Formula  Symmetry  Case  Method  Remark  top zone-centre optical mode [cm⁻¹]  experiment
CdAs2  I4122  +2% biaxial strain in the (001) plane  CHGNet 0.3.0 (machine-learned potential)  without LO-TO splitting  193  -
HfTi2MoO8  Cmmm  -  CHGNet 0.3.0 (machine-learned potential)  without LO-TO splitting  702  -
diamond cubic Si  -  -  PBEsol  without LO-TO splitting  508  highest zone-centre phonon = 520 cm⁻¹ (Raman scattering)
Ca2In2O5  Ima2, orthorhombic  -  SevenNet-l3i5 (machine-learned potential)  without LO-TO splitting  632  -
CdSiSb2  P4/mmm, tetragonal  -  PBE  without LO-TO splitting  118  -
InPbAsI2  P-6m2, hexagonal  -  rVV10  without LO-TO splitting  238  -
NaCuSc2Te4  P4/mmm, tetragonal  -  r2SCAN  without LO-TO splitting  250  -
TaP  I41md, tetragonal  +2.25% [100]/[001] shear strain  PBEsol  without LO-TO splitting  411  unstrained TaP (I41md): highest zone-centre phonon = 411 cm⁻¹ (single crystal, Raman at room temperature)
MnPtNi2  C2/m  -  MACE-MPA-0 (machine-learned potential)  without LO-TO splitting  241  -
Sn2GeSiO8  Cmmm  -1% biaxial strain in the (010) plane  PBEsol  without LO-TO splitting  824  -
Ge5Si3  P3m1, trigonal  -1.2% [0001] uniaxial strain  PET-OMat-S (machine-learned potential)  without LO-TO splitting  463  -
CoCaCr4O8  F-43m, cubic  -  rigid-ion Morse (force field)  not the ground state; without LO-TO splitting  932  -